Computed values

When BaBi7O21Rb6 (R-3) is calculated with DFT-r2SCAN, the mean atomic volume is 15.3 Å³/atom. We ran DFT-PBEsol on O2Si7Y2 (R-3m) and found that its mean atomic volume is 18.2 Å³/atom. When MoO11Sn4 (P-1) is calculated with DFT-r2SCAN, the mean atomic volume is 12.0 Å³/atom. When Pd3Pt5Se8 (Pmmm) is calculated with DFT-HSE06, the mean atomic volume is 21.7 Å³/atom. We ran rev-vdW-DF2 on HgPSb (P3m1) and found that its mean atomic volume is 25.0 Å³/atom. When B4MnNb (P6/mmm) is calculated with DFT-r2SCAN, the mean atomic volume is 8.6 Å³/atom. We ran r²SCAN+U on Cl2Fe2O5Sr3 (I4/mmm) and found that its mean atomic volume is 15.6 Å³/atom. In experiments on it, the volume is 15.31 Å³/atom (diffraction). We ran DFT-r2SCAN on SnNb6Se8 (P-3) and found that its mean atomic volume is 20.5 Å³/atom. When Ge4S7Se (Cc) is calculated with optB86b-vdW, the mean atomic volume is 25.2 Å³/atom. We ran r²SCAN+rVV10 on N2SbTa (R-3m) and found that its mean atomic volume is 14.5 Å³/atom. When Cd2HgSb4Zn (P21) is calculated with r²SCANh, the mean atomic volume is 28.1 Å³/atom. When Ag2BeO4Si (I-4) is calculated with DFT-r2SCAN, the mean atomic volume is 11.1 Å³/atom. When Cs2AuPO4 (C2/m) is calculated with DFT-r2SCAN, the mean atomic volume is 23.4 Å³/atom. When N3NbTi4 (Cmcm) is calculated with DFT-r2SCAN, the mean atomic volume is 11.6 Å³/atom. When BaZnP2Se6 (P312) is calculated with DFT-HSE06, the mean atomic volume is 29.1 Å³/atom. We ran DFT-PBEsol on Cu6Mg4RhSi6 (Im-3m) and found that its mean atomic volume is 14.1 Å³/atom. When NiO8Pd3 (R-3m) is calculated with r²SCANh, the mean atomic volume is 12.1 Å³/atom. We ran DFT-HSE06 on Ca2H2O (P-3m1) and found that its mean atomic volume is 13.1 Å³/atom. When AgO2Sc (R-3m) is calculated with DFT-r2SCAN, the mean atomic volume is 12.5 Å³/atom. When Mg2N2Zn (I4/mmm) is calculated with r²SCANh, the mean atomic volume is 11.8 Å³/atom. When CdSb2 (I4122) is calculated with r²SCAN+rVV10, the mean atomic volume is 31.5 Å³/atom. We ran r²SCAN+rVV10 on PtTe5 (C2/m) and found that its mean atomic volume is 28.8 Å³/atom. We ran r²SCAN+rVV10 on As6Ge6Mo3S15Se2Te5W8 (P3) and found that its mean atomic volume is 21.6 Å³/atom. When CuIn8Tc2 (P4/mmm) is calculated with DFT-r2SCAN, the mean atomic volume is 22.8 Å³/atom.